Computed values

| crystal | symmetry | system | experimental value | theory | remark | result |
|---|---|---|---|---|---|---|
| CuPt-ordered Ga₂PAs | - | (112̄0)-plane biaxial strain: -1.5% | - | DFT-PBEsol | - | volume 20.9 A^3/atom |
| BaSrZrTiO₆ | F4̄3m | - | - | MACE-MPA-0 (machine-learned potential) | - | bulk elastic modulus 158 GPa |
| RbC8 | P6/mmm | +2% biaxial strain in the (0001) plane | - | PET-MAD-S 1.6 (machine-learned potential) | - | volume 14.0 A^3/atom |
| Sn₂GeSiO₈ | C2 | under uniaxial strain of -3% in the [100] direction | - | MACE-MPA-0 (machine-learned potential) | - | volume 17.8 A^3/atom |
| Mo₂S₃Se | - | isolated sheet | - | HSE06@PBE | - | calculated E_g^dir 2.079 eV |
| chalcopyrite AgAlSe₂ | - | (110)-plane biaxial strain: +3% | - | PBE+D3(BJ) | - | lowest zone-centre optic mode frequency (negative when imaginary) 24.63 cm-1 |
| Ta2Nb2AsBi3 | C2 | +2% biaxial strain in the (001) plane | - | DFT-r2SCAN | - | electronic density of states near the Fermi level (within about 0.2 eV) 0.276 states/eV per atom |
| Ca₂Mg₄PBi₃ | P3m1 | - | - | DFT-PBEsol | - | volume 27.3 A^3/atom |
| Ga₆InAs₃Sb₄ | R3m | - | - | PET-OMat-S (machine-learned potential) | without LO-TO splitting | highest Γ-point phonon frequency 242 cm-1 |
| BiSbTe2 | P3m1 | +2.4% biaxial strain in the (0001) plane, other dimensions held | - | SevenNet-l3i5+D3(BJ) (machine-learned potential) | - | E(ε) − E(0) 9.830 meV per atom; average in-plane normal stress (+ tensile, − compressive) 1.919 GPa |
| LiRhIn₂ | Fm3̄m | - | - | DFT-PBE | - | bulk elastic modulus 90 GPa |
| BN | Fm3̄m | - | BN (hexagonal layered, P63/mmc): smallest direct gap = 6.36 eV (film, 300 K, photocurrent excitation spectroscopy) | GW (G0W0@PBE) | - | calculated E_g^dir 6.797 eV |